Relaxed structures from a DFT study of Li on Ge's site in Ge (Fd-3m)

They can include metastable forms and reference structures, such as a clean host or a free molecule. Learned potentials proposed many of the starting structures, and made any amorphous part.

A periodic cell (Ge53Li, charge -3), relaxed in HSE06:
54
Lattice="8.5147 -8.5147 0 8.5147 0 8.5147 0 -8.5147 8.5147" pbc="T T T"
Ge 7.825 -6.355 2.026
Ge 2.143 -0.705 2.026
Ge 4.964 -3.55 2.142
Ge 9.317 -10.632 3.53
Ge 6.41 -7.708 3.522
Ge 3.544 -4.973 3.592
Ge 7.825 -9.205 4.889
Ge 10.637 -6.392 4.901
Ge 4.939 -6.43 5.003
Ge 2.088 -3.58 5.007
Ge 7.833 -3.527 5.001
Ge 4.984 -0.679 4.997
Ge 6.403 -10.62 6.34
Ge 9.262 -13.549 6.446
Ge 12.082 -10.67 6.397
Ge 3.477 -7.761 6.444
Ge 9.227 -7.802 6.369
Ge 6.358 -4.949 6.397
Ge 7.792 -12.075 7.764
Ge 4.945 -9.235 7.765
Ge 10.651 -9.226 7.793
Ge 7.8 -6.381 7.793
Ge 13.509 -6.368 7.769
Ge 10.662 -3.527 7.769
Ge 4.959 -3.556 7.874
Ge 8.002 -0.518 7.881
Ge 1.889 -6.619 7.952
Ge 11.971 -13.57 9.12
Ge 14.982 -10.564 9.11
Ge 9.22 -10.662 9.218
Ge 6.362 -7.811 9.218
Ge 12.09 -7.795 9.215
Ge 9.232 -4.944 9.216
Ge 6.367 -13.45 9.257
Ge 3.575 -10.665 9.257
Li 9.167 -16.376 9.523
Ge 10.647 -12.109 10.616
Ge 7.803 -9.224 10.635
Ge 13.552 -9.208 10.611
Ge 4.912 -6.387 10.616
Ge 10.648 -6.383 10.633
Ge 7.818 -3.484 10.611
Ge 12.056 -16.395 12.047
Ge 14.909 -13.477 11.996
Ge 12.073 -10.63 11.997
Ge 9.155 -13.476 12.053
Ge 6.388 -10.639 12.099
Ge 9.226 -7.802 12.082
Ge 13.49 -12.054 13.423
Ge 10.671 -9.241 13.473
Ge 7.785 -6.358 13.474
Ge 14.952 -16.355 14.932
Ge 12.062 -13.486 14.858
Ge 9.194 -10.594 14.933

A periodic cell (Ge53Li, charge -1, net moment 2 μB), relaxed in HSE06 with forces of up to 0.13 eV/Å left:
54
Lattice="8.5147 -8.5147 0 8.5147 0 8.5147 0 -8.5147 8.5147" pbc="T T T"
Ge 4.917 -3.514 2.136
Ge 7.642 -6.218 2.211
Ge 2.208 -0.784 2.201
Ge 9.184 -10.642 3.548
Ge 6.303 -7.763 3.552
Ge 3.494 -4.941 3.558
Ge 7.771 -9.179 4.927
Ge 10.599 -6.352 4.933
Ge 4.875 -6.373 5
Ge 2.062 -3.558 4.999
Ge 7.766 -3.482 4.988
Ge 4.951 -0.667 4.987
Ge 9.207 -13.523 6.436
Ge 6.348 -10.604 6.351
Ge 12.023 -10.623 6.373
Ge 9.183 -7.767 6.371
Ge 3.427 -7.742 6.434
Ge 6.326 -4.927 6.374
Ge 7.776 -12.026 7.76
Ge 4.923 -9.177 7.757
Ge 10.605 -9.191 7.781
Ge 13.441 -6.358 7.76
Ge 7.758 -6.346 7.782
Ge 4.91 -3.526 7.818
Ge 10.592 -3.509 7.76
Ge 1.866 -6.574 7.95
Ge 7.928 -0.505 7.882
Ge 11.941 -13.524 9.099
Ge 14.914 -10.552 9.092
Ge 6.315 -13.412 9.18
Ge 3.533 -10.632 9.179
Ge 9.18 -10.611 9.212
Ge 6.337 -7.772 9.211
Ge 12.026 -7.764 9.21
Ge 9.185 -4.925 9.209
Li 9.099 -16.351 9.655
Ge 10.626 -12.048 10.582
Ge 7.766 -9.183 10.625
Ge 13.472 -9.201 10.579
Ge 10.596 -6.353 10.624
Ge 4.901 -6.326 10.582
Ge 7.747 -3.48 10.579
Ge 14.862 -13.44 12.009
Ge 12.028 -10.602 12.01
Ge 12.058 -16.276 12.06
Ge 9.192 -13.404 12.062
Ge 6.347 -10.601 12.062
Ge 9.181 -7.769 12.067
Ge 13.445 -12.022 13.426
Ge 10.62 -9.2 13.458
Ge 7.75 -6.33 13.459
Ge 14.91 -16.305 14.918
Ge 12.026 -13.44 14.865
Ge 9.161 -10.553 14.92

A periodic cell (Ge53Li, charge -1), relaxed in HSE06 with forces of up to 0.14 eV/Å left:
54
Lattice="8.5147 -8.5147 0 8.5147 0 8.5147 0 -8.5147 8.5147" pbc="T T T"
Ge 4.919 -3.517 2.141
Ge 7.665 -6.236 2.237
Ge 2.195 -0.766 2.232
Ge 9.196 -10.647 3.548
Ge 6.3 -7.751 3.547
Ge 3.486 -4.947 3.539
Ge 7.763 -9.186 4.929
Ge 10.603 -6.349 4.935
Ge 4.867 -6.371 5.001
Ge 2.064 -3.568 5.002
Ge 7.766 -3.467 5.001
Ge 4.966 -0.669 4.998
Ge 9.217 -13.52 6.427
Ge 6.343 -10.607 6.351
Ge 12.034 -10.635 6.368
Ge 9.181 -7.768 6.357
Ge 3.431 -7.733 6.424
Ge 6.314 -4.915 6.368
Ge 7.78 -12.029 7.762
Ge 4.921 -9.173 7.761
Ge 10.606 -9.195 7.77
Ge 13.442 -6.365 7.762
Ge 7.753 -6.344 7.77
Ge 4.913 -3.522 7.849
Ge 10.582 -3.507 7.764
Ge 7.937 -0.492 7.913
Ge 1.875 -6.566 7.959
Ge 11.945 -13.52 9.107
Ge 14.917 -10.546 9.098
Ge 6.349 -13.449 9.166
Ge 3.501 -10.601 9.167
Ge 9.184 -10.61 9.204
Ge 6.338 -7.767 9.204
Ge 12.022 -7.77 9.202
Ge 9.176 -4.928 9.203
Li 9.129 -16.329 9.55
Ge 10.617 -12.048 10.591
Ge 7.769 -9.18 10.617
Ge 13.466 -9.198 10.588
Ge 10.589 -6.359 10.616
Ge 4.902 -6.335 10.592
Ge 7.749 -3.482 10.589
Ge 14.862 -13.442 12.013
Ge 6.354 -10.597 12.047
Ge 12.022 -10.601 12.013
Ge 12.069 -16.296 12.068
Ge 9.175 -13.395 12.07
Ge 9.18 -7.769 12.063
Ge 13.44 -12.023 13.431
Ge 10.611 -9.2 13.47
Ge 7.75 -6.339 13.47
Ge 14.91 -16.324 14.918
Ge 12.023 -13.439 14.867
Ge 9.141 -10.551 14.923

A periodic cell (Ge53Li, charge -2, net moment 1 μB), relaxed in DD-RSH-CAM with forces of up to 0.14 eV/Å left:
54
Lattice="8.5147 -8.5147 0 8.5147 0 8.5147 0 -8.5147 8.5147" pbc="T T T"
Ge 7.802 -6.361 2.132
Ge 4.948 -3.568 2.154
Ge 2.177 -0.749 2.166
Ge 9.261 -10.667 3.568
Ge 6.371 -7.749 3.556
Ge 3.523 -4.988 3.591
Ge 7.802 -9.219 4.934
Ge 4.905 -6.438 5.026
Ge 10.629 -6.394 4.952
Ge 2.076 -3.611 5.034
Ge 7.801 -3.542 5.011
Ge 4.974 -0.711 5.015
Ge 12.059 -10.686 6.409
Ge 6.384 -10.64 6.371
Ge 9.213 -7.813 6.394
Ge 6.337 -4.966 6.406
Ge 9.25 -13.578 6.477
Ge 3.447 -7.769 6.471
Ge 7.793 -12.084 7.787
Ge 4.94 -9.229 7.784
Ge 10.637 -9.24 7.811
Ge 7.783 -6.39 7.808
Ge 13.491 -6.398 7.79
Ge 10.624 -3.541 7.788
Ge 4.932 -3.579 7.887
Ge 7.955 -0.559 7.882
Ge 1.861 -6.65 8.011
Ge 11.949 -13.588 9.13
Ge 14.95 -10.588 9.117
Ge 6.377 -13.487 9.242
Ge 3.545 -10.659 9.233
Ge 9.211 -10.669 9.238
Ge 6.357 -7.817 9.237
Ge 12.067 -7.811 9.233
Ge 9.213 -4.964 9.234
Li 9.108 -16.476 9.547
Ge 10.646 -12.111 10.628
Ge 13.528 -9.229 10.62
Ge 4.913 -6.381 10.625
Ge 10.628 -6.4 10.649
Ge 7.792 -3.503 10.616
Ge 7.793 -9.233 10.65
Ge 14.896 -13.482 12.025
Ge 12.062 -10.641 12.024
Ge 12.073 -16.359 12.088
Ge 9.177 -13.472 12.082
Ge 6.374 -10.653 12.091
Ge 9.21 -7.816 12.097
Ge 13.475 -12.066 13.454
Ge 10.654 -9.25 13.494
Ge 7.776 -6.373 13.494
Ge 14.931 -16.371 14.934
Ge 12.055 -13.488 14.896
Ge 9.169 -10.613 14.93

A periodic cell (Ge53Li, charge -3), relaxed in DD-RSH-CAM:
54
Lattice="8.5147 -8.5147 0 8.5147 0 8.5147 0 -8.5147 8.5147" pbc="T T T"
Ge 7.825 -6.352 2.021
Ge 2.145 -0.706 2.022
Ge 4.964 -3.55 2.145
Ge 9.32 -10.631 3.528
Ge 6.412 -7.705 3.52
Ge 3.543 -4.975 3.595
Ge 7.827 -9.203 4.884
Ge 10.635 -6.395 4.898
Ge 4.938 -6.435 5.007
Ge 2.085 -3.583 5.011
Ge 7.835 -3.525 5.005
Ge 4.985 -0.676 5
Ge 6.405 -10.618 6.336
Ge 12.083 -10.672 6.398
Ge 9.227 -7.802 6.37
Ge 6.355 -4.948 6.397
Ge 9.265 -13.556 6.454
Ge 3.469 -7.758 6.452
Ge 7.794 -12.074 7.76
Ge 4.946 -9.234 7.761
Ge 10.652 -9.227 7.793
Ge 7.799 -6.38 7.793
Ge 13.509 -6.369 7.766
Ge 10.661 -3.529 7.766
Ge 4.958 -3.557 7.881
Ge 8.012 -0.509 7.888
Ge 1.876 -6.632 7.965
Ge 11.963 -13.578 9.111
Ge 14.988 -10.558 9.102
Ge 9.22 -10.663 9.219
Ge 6.361 -7.81 9.218
Ge 12.091 -7.795 9.216
Ge 9.232 -4.943 9.216
Ge 6.365 -13.447 9.252
Ge 3.577 -10.667 9.252
Li 9.163 -16.379 9.539
Ge 10.649 -12.114 10.613
Ge 7.804 -9.224 10.636
Ge 13.558 -9.208 10.608
Ge 4.908 -6.385 10.613
Ge 10.648 -6.383 10.634
Ge 7.817 -3.478 10.608
Ge 12.056 -16.396 12.045
Ge 14.909 -13.476 11.991
Ge 12.074 -10.629 11.992
Ge 9.154 -13.475 12.053
Ge 6.389 -10.638 12.101
Ge 9.226 -7.802 12.085
Ge 13.49 -12.054 13.421
Ge 10.675 -9.242 13.473
Ge 7.785 -6.356 13.474
Ge 14.958 -16.356 14.937
Ge 12.061 -13.487 14.854
Ge 9.194 -10.589 14.938

A periodic cell (Ge53Li, charge -1, net moment 2 μB), relaxed in DD-RSH-CAM:
54
Lattice="8.5147 -8.5147 0 8.5147 0 8.5147 0 -8.5147 8.5147" pbc="T T T"
Ge 4.912 -3.513 2.147
Ge 7.649 -6.21 2.197
Ge 2.198 -0.765 2.17
Ge 9.203 -10.637 3.539
Ge 6.312 -7.751 3.544
Ge 3.491 -4.945 3.568
Ge 7.776 -9.18 4.917
Ge 10.602 -6.353 4.927
Ge 4.873 -6.381 5.01
Ge 2.058 -3.563 5.012
Ge 7.767 -3.484 4.998
Ge 4.95 -0.667 4.994
Ge 6.351 -10.6 6.345
Ge 9.213 -13.538 6.449
Ge 12.026 -10.628 6.379
Ge 9.184 -7.766 6.367
Ge 3.412 -7.736 6.446
Ge 6.323 -4.928 6.379
Ge 7.778 -12.028 7.755
Ge 4.921 -9.175 7.753
Ge 10.606 -9.19 7.782
Ge 13.445 -6.356 7.758
Ge 7.76 -6.348 7.784
Ge 4.907 -3.532 7.831
Ge 10.595 -3.509 7.759
Ge 7.948 -0.489 7.879
Ge 1.826 -6.615 7.979
Ge 11.921 -13.545 9.081
Ge 14.926 -10.541 9.076
Ge 6.31 -13.402 9.181
Ge 3.538 -10.632 9.181
Ge 9.183 -10.615 9.213
Ge 6.332 -7.769 9.212
Ge 12.032 -7.765 9.21
Ge 9.183 -4.92 9.211
Li 9.062 -16.368 9.694
Ge 10.633 -12.057 10.577
Ge 7.769 -9.18 10.625
Ge 13.486 -9.202 10.576
Ge 10.597 -6.353 10.624
Ge 4.891 -6.321 10.58
Ge 7.748 -3.466 10.578
Ge 14.865 -13.438 11.996
Ge 12.031 -10.6 11.999
Ge 12.058 -16.287 12.052
Ge 9.19 -13.401 12.06
Ge 6.351 -10.598 12.067
Ge 9.182 -7.766 12.072
Ge 13.449 -12.02 13.419
Ge 10.628 -9.2 13.457
Ge 7.75 -6.321 13.459
Ge 14.917 -16.303 14.916
Ge 12.029 -13.438 14.859
Ge 9.166 -10.548 14.919

A periodic cell (Ge53Li, charge -1), relaxed in DD-RSH-CAM:
54
Lattice="8.5147 -8.5147 0 8.5147 0 8.5147 0 -8.5147 8.5147" pbc="T T T"
Ge 4.92 -3.518 2.149
Ge 7.689 -6.244 2.213
Ge 2.174 -0.731 2.192
Ge 9.216 -10.639 3.539
Ge 6.305 -7.733 3.543
Ge 3.485 -4.95 3.542
Ge 7.769 -9.181 4.919
Ge 10.605 -6.347 4.933
Ge 4.862 -6.374 5.014
Ge 2.06 -3.572 5.01
Ge 7.765 -3.469 5.007
Ge 4.961 -0.671 5.002
Ge 6.349 -10.602 6.341
Ge 9.22 -13.535 6.438
Ge 12.037 -10.644 6.372
Ge 9.183 -7.766 6.354
Ge 3.417 -7.732 6.438
Ge 6.308 -4.912 6.374
Ge 7.778 -12.029 7.76
Ge 4.92 -9.178 7.761
Ge 10.609 -9.195 7.769
Ge 13.449 -6.362 7.761
Ge 7.754 -6.343 7.771
Ge 10.589 -3.501 7.765
Ge 4.907 -3.528 7.869
Ge 7.953 -0.477 7.912
Ge 1.833 -6.607 7.997
Ge 11.926 -13.54 9.105
Ge 14.928 -10.537 9.091
Ge 6.348 -13.444 9.17
Ge 3.507 -10.603 9.176
Ge 9.186 -10.611 9.202
Ge 6.336 -7.766 9.201
Ge 12.027 -7.77 9.198
Ge 9.178 -4.923 9.198
Li 9.084 -16.355 9.566
Ge 10.619 -12.05 10.595
Ge 7.769 -9.181 10.616
Ge 13.479 -9.191 10.588
Ge 10.59 -6.36 10.613
Ge 4.898 -6.335 10.598
Ge 7.758 -3.471 10.589
Ge 14.865 -13.436 12.002
Ge 12.031 -10.598 12.003
Ge 12.065 -16.304 12.063
Ge 9.17 -13.393 12.069
Ge 6.355 -10.596 12.05
Ge 9.18 -7.77 12.061
Ge 13.443 -12.022 13.43
Ge 10.618 -9.201 13.468
Ge 7.748 -6.333 13.467
Ge 14.915 -16.325 14.912
Ge 12.026 -13.438 14.865
Ge 9.143 -10.547 14.919
